With HSE06, we obtain for tetragonal InCuSr2O3Te in P4/nmm, no. 129 a ρ of 6.090 g/cm3, a mean nearest-neighbour distance of 2.325 angstrom, a lattice constant a of 4.178 angstrom, a length of lattice vector c of 16.53 angstrom and a ⟨d⟩ from the Te site to its 4 NNs of 2.656 angstrom.
With PBEsol, we obtain for rhombohedral ordered In0.2Ga0.8P in R3m, no. 160 (-2% uniaxial strain along [0001]) a strain energy of 3.979 meV/atom and a tension-positive uniaxial stress of -3.010 GPa.
Calculations on KLi2P in R3m with PBEsol yield a formation energy of -0.53 eV per atom.
Calculations on B2 NiMn in Pm-3m with r2SCAN yield a V/N of 12.4 Å^3/atom. In experiments on it, the volume is 13.23 Å³/atom (diffraction).